Calculated properties

[r2SCAN] Sr2CdO2Cl2 (C2/m): crystal density = 4.27 g cm⁻³, formation energy with respect to competing phases = 25 meV per atom, cohesive energy = 4.29 eV atom⁻¹
[PBEsol] Ni2P (Fm-3m), wavelength: 633, thickness: 10: b* = 0.00, C*ab = 1, integrated solar absorptance A_sol of an optically flat surface = 38 %, visible light transmittance of a film 10 nm thick = 40 %, width of the photon-energy interval showing hyperbolic behaviour = 0.00 eV, ΔR between polarizations at 633 nm = 0 points
[r²SCAN+rVV10] TmAg2AsS4 (C2): crystal density = 5.89 g cm⁻³
[r2SCAN] BeTaB (I4_1md): average volume per atom = 9.9 Å3/atom
[r2SCAN] sulvanite-type NbCu3Te4: magnetic moment per atom = 0.00 μ_B/atom
[r²SCAN+rVV10] Nb2CaO6 (C2/m): average volume per atom = 13.6 Å3/atom; vs measured: Nb2CaO6 (Pbcn): volume = 12.41 Å³/atom (diffraction)
[r2SCAN] Zr3N2 (Fddd): average volume per atom = 14.6 Å3/atom
[HSE06] V2AgKO6 (C2/c): theoretical energy band gap = 3.34 eV
[r²SCAN+rVV10] SrTe2I (Cmcm): plasma frequency anisotropy (ωp,max − ωp,min) = 7.31 eV
[HSE06] NiAs-type MnTe: theoretical lowest direct bandgap = 2.14 eV; vs measured: smallest direct gap = 1.3 eV (NiAs type, approximate)
[r2SCAN] InAgS2 (R-3m): electronic part of the relative permittivity (εel) = 9.45, lowest optic-mode frequency ω_opt,min = 62 1/cm, highest zone-centre vibrational frequency including the LO shift = 280 1/cm, Ag vibrational wavenumber (in phase with its own images) = 67 1/cm
[r²SCAN+rVV10, from the optical spectrum] Ta2Si2CN4 (P-3m1): free-carrier plasma frequency ωp = 4.12 eV